{"formula": "tin selenide", "case": "ultrathin sheet", "xc": "rSCAN", "remark": "without LO-TO splitting", "highest optical phonon frequency at Γ [cm^-1]": 236}
{"formula": "alpha-quartz SiO2", "sg": "P3121", "xc": "DFT-LDA", "remark": "without LO-TO splitting", "highest optical phonon frequency at Γ [cm^-1]": 1106, "experiment": "highest zone-centre phonon = 1157 cm⁻¹ (1.5 K, infrared reflectivity fit)"}